Calculated properties

PBEsol gives a calcium dopant on an iridium site in rutile iridium oxide (sublattice concentration 1/8) a substitution energy of -3.26 eV.
PBEsol predicts that tetragonal GaRh2CaSi (space group I4mm) has an average volume per atom of 17.1 Å³ per atom.
r2SCAN predicts that a (010)-oriented surface of monoclinic scandium vanadate (ScVO4) (space group P2/c) (film thickness 10.4 Å) has a conduction band minimum below the vacuum level of 5.32 eV.
r2SCAN predicts that a (010)-oriented surface of orthorhombic manganese tetraboride (MnB4) (space group Pnnm) (film thickness 16.0 Å) (remark: doubtful) has a surface energy per unit area of 3.98 J m-2.
HSE06 gives TaNb3As4Se4 (space group C2) a calculated energy band gap of 0.00 eV.
r2SCAN+SOC predicts that a cadmium dopant on an indium site (next to 2 Sb and 2 Te) in tetragonal In3AgSb2Te2 (space group P-4m2) (sublattice concentration 1/12) has a substitution energy of 0.34 eV.
r2SCAN predicts that monoclinic GaB5P6 (space group Cm) has a lattice parameter a of 17.27 Å, a unit-cell parameter b of 3.281 Å and a c of 5.484 Å.
PET-OMat-S (machine-learned potential) predicts that neutral boron at an interstitial site in hexagonal SnNiMg14 (space group P-6m2) (vs. pure elements, 32 atoms/cell) has a formation energy E_f of 0.87 eV.
r2SCAN+rVV10 gives a sodium dopant on a calcium site in scheelite-type calcium molybdate (space group I4_1/a) (sublattice concentration 1/8) a calculated max. energy gap near E_F of 3.704 eV and a calculated HOMO-LUMO energy gap ΔE_HL of 0.000 eV. Measurements on undoped CaMoO4 (I41/a) find a band gap of 3.87 eV (powder, optical band gap).
PBEsol predicts that a tin dopant on an indium site (site 1 of 3) in orthorhombic In3Sr5 (space group Fmmm) (sublattice concentration 1/12) has a DOS within ~0.4 eV of E_F of 1.049 states/eV per atom.
r2SCAN+D3(BJ)-ATM predicts that trigonal Pd2PTe3 (space group P-3m1) has an average volume per atom of 22.7 Å³ per atom.
r2SCAN predicts that tetragonal Cu4Ag (space group P4/nmm) (remark: doubtful: it relaxed to a cell whose proportions differ from the given one's by over 8%) has an enthalpy of formation of 0.05 eV atom⁻¹.